Simulation summary

crystal & symmetry & system & functional & result & measured \\
\hline
ZrHg3 & Pm-3m, #221 & - & DFT-PBEsol & C44 50.43 GPa; Poisson's ratio (Voigt–Reuss–Hill average) 0.356; aggregate compressional wave velocity VP 3.257 km s⁻¹; shear sound speed (polycrystalline) 1.539 km s⁻¹; θD from elastic constants 187.3 K & - \\
Sc2PC2 & I4/mmm & - & PET-OMAD-S (machine-learned potential) & C44 41.00 GPa; Poisson's ratio (Voigt–Reuss–Hill average) 0.302; aggregate compressional wave velocity VP 7.792 km s⁻¹; shear sound speed (polycrystalline) 4.152 km s⁻¹; θD from elastic constants 597.9 K & - \\
CaGaSiH & P3m1, #156 & (0001)-plane biaxial strain: -1.5% & DFT-PBEsol & C44 43.07 GPa; strain energy per atom 4.925 meV atom⁻¹; Poisson's ratio (Voigt–Reuss–Hill average) 0.209; aggregate compressional wave velocity VP 6.009 km s⁻¹; shear sound speed (polycrystalline) 3.646 km s⁻¹; θD from elastic constants 475.1 K & - \\
InAl2P2As & I-4m2, #119 & - & PET-OMat-S (machine-learned potential) & C44 49.78 GPa; Poisson's ratio (Voigt–Reuss–Hill average) 0.267; HV (empirical estimate) 5.785 GPa; aggregate compressional wave velocity VP 5.782 km s⁻¹; shear sound speed (polycrystalline) 3.259 km s⁻¹; θD from elastic constants 377.1 K & - \\
alpha-GeTe & R3m & at 4 GPa & DFT-PBEsol & C44 70.12 GPa; Poisson's ratio (Voigt–Reuss–Hill average) 0.214; aggregate compressional wave velocity VP 4.323 km s⁻¹; shear sound speed (polycrystalline) 2.609 km s⁻¹; θD from elastic constants 296.4 K & GeTe (R3m) at ambient pressure: Poisson's ratio = 0.27 (resonant ultrasound spectroscopy at room temperature), longitudinal speed of sound = 3437 m/s, transverse speed of sound = 1.8 km/s (polycrystal, resonant ultrasound spectroscopy), Debye temperature = 166 K (calorimetric, from liquid-helium-range heat capacity) \\
fcc Pt & - & - & AM05 & C44 80.80 GPa; unscreened plasma energy averaged over polarisation directions 8.983 eV; orientation-averaged ρλ product 3.416 10⁻¹⁶ Ω m²; Poisson's ratio (Voigt–Reuss–Hill average) 0.391; aggregate compressional wave velocity VP 4.216 km s⁻¹; shear sound speed (polycrystalline) 1.782 km s⁻¹ & C44 = 76.5 GPa (single crystal, 300 K), plasma energy = 5.1 eV, Poisson's ratio = 0.377 (293 K), longitudinal speed of sound = 3.96 km/s (polycrystal, 293 K), transverse speed of sound = 1730 m/s (293 K) \\
TaWMoC2 & R3m, #160 & - & PET-MAD-S 1.6 (machine-learned potential) & C44 152.0 GPa; Poisson's ratio (Voigt–Reuss–Hill average) 0.295; aggregate compressional wave velocity VP 5.717 km s⁻¹; shear sound speed (polycrystalline) 3.082 km s⁻¹; θD from elastic constants 447.3 K & - \\
InAlNSb & P3m1 & - & PET-OMAD-S (machine-learned potential) & C44 14.00 GPa; Poisson's ratio (Voigt–Reuss–Hill average) 0.392; aggregate compressional wave velocity VP 4.054 km s⁻¹; shear sound speed (polycrystalline) 1.711 km s⁻¹; θD from elastic constants 207.5 K & - \\